Calculated properties

At the revM06 level, C6H6N2O4S (Cc, #9) (under +1.5% shear between [001] and [010]) shows a calculated VBM–CBM gap of 5.7 eV.

According to MVS, ZrSe5 (Cmcm) has a calculated VBM–CBM gap of 0.0 eV.

Measurements on Sr2CrNbO6 (Fm-3m) find a band gap of 2.36 eV (diffuse reflectance). According to HSE06, Sr2CrNbO6 (C2/m, #12) ((110)-layered antiferromagnetic order) has a calculated VBM–CBM gap of 3.7 eV.

Experimentally, unstrained Mg2Ge (antifluorite, Fm-3m) has a band gap of 0.54 eV (298 K, indirect). According to r²SCAN, Mg2Ge (Pnma) (+0.8% biaxial strain in the (001) plane) has a calculated VBM–CBM gap of 0.0 eV.